crystal; space group; case; method; remark; result; expt.
ZnPtSr; P-6m2; -; HSE06 hybrid DFT; -; calculated band gap 0.00 eV; -
ordered PbS0.5Se0.5; I4_1/amd; at 3 GPa; HSE06 hybrid DFT; without LO-TO splitting; highest zone-center phonon frequency 190 cm-1; -
NaBrF2; P6_3/mmc; -; DFT (PBEsol); -; volume 18.3 Å³/atom; -
Sn2TiSe6; C2/m; -; HSE06+D3(BJ); -; calculated smallest direct gap 0.900 eV; -
GaTa4GeC2; P-6m2; -; DFT (PBEsol); -; "density of states within about 0.2 eV of the Fermi level 0.371 states/eV per atom; shear modulus (Hill average) 108.4 GPa; Young's modulus (Hill average) 278.5 GPa; elastic constant C11 321.2 GPa; elastic constant C12 142.0 GPa; elastic constant C13 176.6 GPa"; -
BTe; P-3m1; -; AFQMC; -; cohesive energy 4.077 eV/atom; -
NiMnBaSbAs; C222_1; -; DFT (PBEsol); -; "density of states within about 0.4 eV of the Fermi level 0.682 states/eV per atom; spin polarisation near the Fermi level 7.66 %; shear modulus (Hill average) 23.48 GPa; Young's modulus (Hill average) 62.02 GPa; highest zone-centre vibration of the computed cell 268.8 cm⁻¹; largest spin moment on one atom 3.029 μB"; -
GaS (gallium(II) sulfide); R-3m; -; r2SCAN+rVV10; -; formation energy -0.81 eV/atom; GaS (P63/mmc): formation enthalpy = -210 kJ/mol (298 K, thermochemical tables)
TiWS2Te2; P-6m2; +2% uniaxial strain along [11-20], other dimensions held; DFT-LDA; -; largest spin moment on one atom 0.178 μB; -
Mo2Ti3Si2C7; R3m; -; DFT (PBEsol); without LO-TO splitting; highest zone-center phonon frequency 796 cm-1; -
In2SnS; I-42d; +0.75% biaxial strain in the (001) plane; PET-OMat-S (machine-learned potential); without LO-TO splitting; highest zone-center phonon frequency 206 cm-1; -
Cd3BeTe3Se; R3m; -; DFT-LDA; doubtful; "mean electronic relative permittivity 8.860; long-wavelength refractive index (mean over directions) 2.977"; -
ordered TaSi0.5Ge0.5; Amm2; -; LAK; -; formation energy -0.14 eV/atom; -
Pt3SO5; R3; -; r2SCAN+D3(BJ); doubtful; lattice constant c 13.20 Å; -
Sc2Si3; Imm2; in the Y2Si3 lattice; optB88-vdW; -; density of states within about 0.2 eV of the Fermi level 0.445 states/eV per atom; -
Cu2HgSnS4; I-42m; -1% uniaxial strain along [110]; r2SCAN+SOC; -; volume 21.2 Å³/atom; -